ScRuSi (P-62m): calculated and measured properties

### Lattice constant c
| source | value | notes |
|---|---|---|
| r2SCAN | 3.356 Å | calculated |
| PBEsol | 3.332 Å | calculated |
| measured | 3.423 Å | - |
| measured | 3.375 Å | hexagonal Fe2P-type (ZrNiAl-type), 300 K, powder XRD |

### Lattice constant a
| source | value | notes |
|---|---|---|
| PBEsol | 6.855 Å | calculated |
| r2SCAN | 6.895 Å | calculated |
| measured | 6.851 Å | - |
| measured | 6.878 Å | hexagonal Fe2P-type (ZrNiAl-type), 300 K, powder XRD |